HSE06@PBE run on AlB3N3P (Cm), (010) surface, 5.6 Å thick film finished: theoretical E_gap = 2.9 eV
HSE03 run on ordered In0.5Al0.5P (P3m1) finished: theoretical E_gap = 2.0 eV [experiment: In0.5Al0.5P (zincblende random alloy, F-43m): smallest direct gap = 2.6 eV (film, low-temperature optical absorption)]
HSE06@PBE run on CdTe, thin film exposing the (110) face, thickness: approx. 12 Å finished: theoretical E_gap = 1.9 eV
r2SCANh run on Al3InSb3As (R3m) finished: theoretical E_gap = 1.4 eV
PBE+D3 run on rutile GeO2 (P42/mnm), (100) surface, 8.9 Å thick film finished: theoretical E_gap = 2.1 eV [experiment: bulk GeO2 (rutile, P42/mnm): band gap = 4.68 eV (10 K, optical absorption)]
DFT (LDA) run on W2Mo (Fmmm), (010) surface, 4.5 Å film finished: theoretical E_gap = 0.0 eV
DFT-PBE run on In3Al2P4Sb (Cm), (010) surface, 8.2 Å film finished: theoretical E_gap = 1.3 eV
GW (G0W0 from PBE) run on Se2Si (P3121) finished: theoretical E_gap = 2.4 eV [experiment: Se2Si (phase not stated): band gap = 2.4 eV]